Calculated properties

Sn substituting for Ge in Pd4GeSi3 [R3] (1 in 4) was studied in DFT-r2SCAN (remark: doubtful: it includes the strain energy of another functional's geometry), where its substitution energy equals 0.15 eV. Within PBE+D3(BJ), Zn2PBr [P3m1] is found to have a lowest optical-branch frequency at the BZ center (negative for an imaginary mode) of 45.66 cm^-1. NbMo [Cmmm] was studied in DFT-PBE, where its mean atomic volume equals 16.8 A^3/atom. In the lab, LuVO4 (I41/amd) shows a band gap of 3.79 eV (normal-incidence reflectance maximum). Within HSEsol, scheelite-type LuVO4 [I41/a] is found to have a calculated electronic band gap of 4.08 eV. Mn [Fm-3m] was studied in DFT-r2SCAN (remark: doubtful), where its electronic density of states near the Fermi level (within about 0.4 eV) equals 1.392 states/eV per atom. Within DFT-PBEsol, a W(111) slab [Pm-3n] (t_film = 8.4 Å) is found to have an average nearest-neighbor distance ⟨d_NN⟩ of 2.594 Å, a geometric slab thickness excluding atomic radii of 6.799 Å and a closest atom–atom distance of 2.566 Å. A neutral interstitial F atom in Bi2Se3 [Pnma] (40-atom simulation cell, Bi-rich chemical potentials) was studied in r2SCAN+D4 (remark: doubtful: it includes the strain energy of another functional's geometry), where its energy of formation equals -2.14 eV. Within LAK, a neutral Se vacancy defect (next to 3 Hf) in WHfS2Se2 [P3m1] (24-site supercell) is found to have an electronic density of states near the Fermi level (within about 0.4 eV) of 0.223 states/eV per atom. Within PBE+D3(BJ), a 2D form of BiInSe2Te [R3m] (N = 2 layers) (remark: doubtful) is found to have an electron affinity χ of 4.84 eV. The (110) surface of Na3Pb2 [C2/m] (15.2 Å film) was studied in DFT-PBE (remark: doubtful), where its electronic density of states near the Fermi level (within about 0.2 eV) equals 0.495 states/eV per atom. a PbBi(110) slab [P4/mmm] (t_film = 10.0 Å) was studied in DFT-PBEsol, where its calculated electronic band gap equals 0.00 eV. Within DFT-PBE, C substituting for B in LiRhB2 [P-6m2] (1 in 12) (remark: doubtful: it includes the strain energy of another functional's geometry) is found to have a substitution energy of 0.77 eV.